DFT results

tetragonal Mo4As [P4/nmm] by r2SCAN meta-GGA -> formation energy -0.02 eV/atom
orthorhombic BaSrCaPt3 [Cmcm] by r²SCAN+rVV10 -> formation energy -0.85 eV/atom
orthorhombic NpGa2Si [Cmcm] by r2SCAN meta-GGA -> formation energy -0.43 eV/atom
hexagonal TbRhP [P-6m2] by r2SCAN meta-GGA -> formation energy -1.37 eV/atom
tetragonal ErOsSi [P4/nmm] by r2SCAN meta-GGA -> formation energy -0.74 eV/atom
CsAs4O6F [P6/mmm] by vdW-DF3-opt2 -> formation energy -1.50 eV/atom
CaSm2CF4 [R-3m] by r2SCAN meta-GGA -> formation energy -3.23 eV/atom
tetragonal Ba2AuO2I [I4/mmm] by r²SCAN+rVV10 -> formation energy -2.07 eV/atom
cubic Mn3SnC [Pm-3m] by r2SCAN meta-GGA -> formation energy -0.09 eV/atom
RuAs [Pnma] by r2SCAN meta-GGA -> formation energy -0.31 eV/atom
hexagonal Ta3VB8 [P6/mmm] by r2SCAN meta-GGA -> formation energy -0.71 eV/atom
CsCl-type HfRh by r²SCAN+rVV10 -> formation energy -0.88 eV/atom [experimental value: formation enthalpy = -191.6 kJ/mol (experimental value quoted from Topor and Kleppa)]
Ba3Dy4O9 [R32] by r2SCAN meta-GGA -> formation energy -3.48 eV/atom
monoclinic Ba2(PO4)I [P21/c] by BEEF-vdW -> formation energy -2.78 eV/atom
tetragonal MgGaAlO4 [P4122] by r2SCAN meta-GGA -> formation energy -2.84 eV/atom
monoclinic Ag10HgSb [C2] by DFT (PBEsol) -> formation energy 0.04 eV/atom